Calculated properties

At the r2SCAN level, an As-on-Ge substitution (As_Ge) (next to 5 Ge, 2 Mo and 3 W) in WMo4Ge10 (space group Fmmm) (sublattice concentration 1/30) shows a lattice constant a of 4.694 Å, a lattice constant b of 8.204 Å, a lattice constant c of 23.47 Å, a mean distance from the doped site to its 10 nearest neighbours of 2.729 Å and a change in volume per atom of 0.168 %.

At the HSE06 level, a Na-on-Cu substitution (Na_Cu) in 2H-CuAlO2 (space group P63/mmc) (25% Na substitution) shows a lattice constant a of 2.851 Å, a lattice constant c of 11.20 Å, a mean distance from the doped site to its 2 nearest neighbours of 2.381 Å and a change in volume per atom of -1.041 %.

According to r2SCAN, Cd substituting for Hf in Hf2S (space group P63/mmc) (1 in 16) has a lattice constant a of 3.378 Å, a lattice constant c of 11.83 Å, a mean distance from the doped site to its 3 nearest neighbours of 2.884 Å and a change in volume per atom of 0.506 %.

According to r2SCAN, In2Al2N3As (space group Pm) has a lattice constant a of 6.065 Å, a lattice constant b of 3.437 Å and a lattice constant c of 11.72 Å.

At the r2SCAN level, Y2Au2Pb (space group P42/mnm) shows a lattice constant a of 8.019 Å, a lattice constant c of 7.437 Å, a density of 10.82 g/cm³, a mean distance to the nearest neighbour of 2.968 Å and a shortest distance between two atoms of 2.848 Å.

At the r²SCAN+D3(BJ) level, a Ca-on-Cu substitution (Ca_Cu) in CuSiO3 (space group Pmma) (sublattice concentration 1/8) (remark: not the ground state) shows a lattice constant a of 9.180 Å, a lattice constant b of 2.833 Å, a lattice constant c of 4.501 Å, a mean distance from the doped site to its 4 nearest neighbours of 2.228 Å and a change in volume per atom of 3.890 %.

At the r2SCAN level, Sb substituting for Si in HfSiC2 (space group P-4m2) (1 in 8) shows a lattice constant a of 3.311 Å, a lattice constant c of 4.892 Å, a mean distance from the doped site to its 4 nearest neighbours of 2.194 Å and a change in volume per atom of 2.653 %.

At the HSE06 level, Y6NiI10 (space group P-1) shows a lattice constant a of 7.680 Å, a lattice constant b of 9.616 Å and a lattice constant c of 9.642 Å. In the lab, it shows a = 7.57 Å (single crystal, 293 K, single-crystal X-ray diffraction, on the paper's own axes).